Calculated properties

Within SCAN, Si at the Ga position (Si_Ga) in theta-CuGa2 (No. 123) (doped with 25% silicon) is found to have a N(E) within ~0.4 eV of E_F of 0.236 states/eV per atom. TaVMoRu (No. 99) was studied in DFT (PBEsol) (remark: doubtful: the average over energy may be far from the value at the Fermi level itself, and can even change the other way), where its N(E) within ~0.4 eV of E_F equals 0.613 states/eV per atom. Within r2SCAN meta-GGA, Ge3Si6C (No. 44) is found to have a N(E) within ~0.4 eV of E_F of 0.051 states/eV per atom. Within rVV10, Pt5S3Se5Te2 (P3m1) is found to have a C33 of 37.36 GPa, a C44 of 16.76 GPa and a ν_H of 0.282. Cl at the B position (Cl_B) in tantalum monoboride (No. 63) (doped with 25% chlorine) was studied in DFT-LDA, where its N(E) within ~0.4 eV of E_F equals 0.385 states/eV per atom. A film with its surfaces parallel to the (100) planes of K2CaBr4 (film thickness ~12 Å, plane indexed on the ordered lattice) was studied in r2SCAN meta-GGA, where its E_vac − E_VBM equals 6.4 eV. Within DFT-LDA, a neutral Ti vacancy in ScZrTi2P2 (I4mm) (30-atom cell, from the pure elements) (remark: doubtful: it includes the strain energy of another functional's geometry) is found to have a defect formation energy of 1.9 eV. Ti3Mo2Pt (P4/mmm) was studied in r2SCAN meta-GGA, where its enthalpy of formation equals -0.4 eV/atom. Within HSE06 hybrid DFT, KMgSbBr2Cl4 (No. 5) is found to have a bulk modulus of 15 GPa. the (110) Hf3Fe2In surface (No. 123) (12.9 Å thin film) was studied in PBEsol+DMFT, where its long-time d-shell moment in the paramagnet (maximum over sites) equals 0.284 μ_B, its largest equal-time local magnetic moment of any d shell equals 1.760 μ_B and its effective mass enhancement equals 1.188. the (11-20) WCuAl surface (No. 151) (8.8 Å thin film) was studied in optB88-vdW, where its workfunction equals 4.6 eV. Pd at the Ag position (Pd_Ag) in Ca2AgO6I (No. 146) (substitution level 1/4) was studied in HSE06 hybrid DFT, where its calculated E_LUMO − E_HOMO equals 1.718 eV, its total spin magnetic moment of the cell equals 1 μ_B and its largest single-site spin moment (m_max) equals 0.831 μ_B. Within HSE06 hybrid DFT, the (010) Tl3SeF surface (No. 11) (8.4 Å thin film) is found to have an E_vac − E_VBM of 4.7 eV. The (001) surface of Ba8AuIn2 (C2/m) (15.1 Å film) was studied in r2SCAN meta-GGA, where its surface formation energy equals 0.5 J/m2. Within PET-OMat-S (machine-learned potential), HfV8Mo3 (P3m1) is found to have a modulus of rigidity (Hill average) of 59.67 GPa, a Young's modulus (Voigt–Reuss–Hill average) of 161.5 GPa, a C11 of 273.7 GPa, a C12 of 140.5 GPa, a C13 of 143.3 GPa and a C33 of 252.8 GPa. The (10-10) surface of LuPtSn (P-62m) (12.8 Å film) was studied in HSE06 hybrid DFT, where its calculated band gap equals 0.0 eV. Within r2SCAN meta-GGA, TaNbWMo3 (P21/m) is found to have a minimum distance between any two atoms of 2.699 angstrom. Mo2WPt6Cu3 (No. 65) was studied in r2SCAN meta-GGA, where its N(E) within ~0.4 eV of E_F equals 0.534 states/eV per atom. Within SOGGA, IrGe (No. 62) (remark: doubtful: it includes the strain energy of another functional's geometry) is found to have an enthalpy of formation of -0.3 eV/atom. In experiments on it, the formation enthalpy is -66.2 kJ/mol (by direct synthesis calorimetry). Mn substituting for Cu in MgCuSb (Pnma) (1 in 8) was studied in r2SCAN meta-GGA, where its N(E) within ~0.4 eV of E_F equals 0.185 states/eV per atom, its degree of spin polarisation around E_F equals -42.74 %, its total spin magnetic moment of the cell equals 4.17 μ_B and its largest single-site spin moment (m_max) equals 3.941 μ_B. Within r2SCAN meta-GGA, Cr at the Nb position (Cr_Nb) in VTa2NbC4 (No. 166) (substitution level 1/4) (remark: doubtful) is found to have a total spin magnetic moment of the cell of 1.139 μ_B. The (11-20) surface of MgCd3SeTe3 (P3m1) (6.8 Å film) was studied in r2SCAN meta-GGA, where its E_vac − E_VBM equals 5.9 eV. Within DFT-LDA, a film with its surfaces parallel to the (100) planes of Au2InSn (t_film ≈ 8 Å, surface ∥ parent {11-20}_hex) is found to have a workfunction of 4.7 eV. Zr at the Nb position (Zr_Nb) in NbMo4 (No. 87) (substitution level 1/5) was studied in HISS, where its N(E) within ~0.4 eV of E_F equals 0.406 states/eV per atom.